| compound | space group | case | theory | remark | net magnetic moment μ [μB/atom] | experiment |
|---|---|---|---|---|---|---|
| RuCo2Ni | P4/mmm | - | PBEsol | - | 0.86 | - |
| PbMnTe2 | C2/m | at the lattice parameters of CaMnTe2 | LDA | - | 0.00 | - |
| Gd2O2Se | P-3m1 | +0.75% uniaxial strain along [0001] | HSE06 | - | 2.80 | - |
| Ti3Mn | Pm-3m | - | r2SCAN | doubtful | 0.13 | - |
| cobalt bromide (CoBr2) | - | sheet | PBEsol | - | 0.99 | - |
| nickel(II) oxide (NiO) | - | sheet, biaxial strain ε∥ = +0.75% | LDA | - | 0.41 | - |
| CuAu-I-type MnNi | - | - | LDA | - | 0.00 | - |
| MoSbF | P-6m2 | at the lattice parameters of MoAsF | rVV10 | - | 0.16 | - |
| Fe6PtPd5 | P4/mmm | -0.8% axial strain in the [100] direction | PBE | - | 1.62 | - |
| GdCu5 | P6/mmm | +1% axial strain in the [11-20] direction | PBEsol | - | 1.20 | - |
| K14MnNiO9 | P3 | - | r2SCAN | - | 0.28 | - |
| La2FeAlO6 | P4/mmm | - | WC | - | 0.23 | - |
| LiNbO3-type TiFeO3 | - | - | r2SCAN+rVV10 | - | 0.80 | - |
| Ti2Mo2CN3 | P3m1 | under uniaxial strain of -1.5% in the [0001] direction, other dimensions fixed | rev-vdW-DF2 | doubtful | 0.11 | - |
| strontium copper tungstate (Sr2CuWO6) | I4/m | - | AM05 | - | 0.08 | - |
| Hf3Ti2Ga3 | P63/mcm | +1.6% (0001) biaxial strain | PBEsol | - | 0.01 | - |
| MnCoNi2 | Pmm2 | -1.5% biaxial strain in the (001) plane | PBEsol | doubtful | 1.03 | - |
| NbMn2Al | Fm-3m | at the lattice parameters of NbRu2Al | AM05 | - | 0.50 | - |
| EuSrS2 | P4/mmm | - | PBE | - | 1.75 | - |
| Co4Al3Fe | Im-3m | - | LDA | - | 0.62 | - |
| hexagonal iron germanide | - | - | r2SCAN | - | 1.09 | FeGe (P213): net moment 0.5 μB/atom (on a bulk sample) |
| NbCoB | P-62m | - | PBE | doubtful | 0.09 | - |
| Fe4CoNi | Pm | - | PBEsol | - | 2.05 | - |
| Ti3VO8 | C222 | -3% uniaxial strain along [100] | r2SCAN | - | 0.08 | - |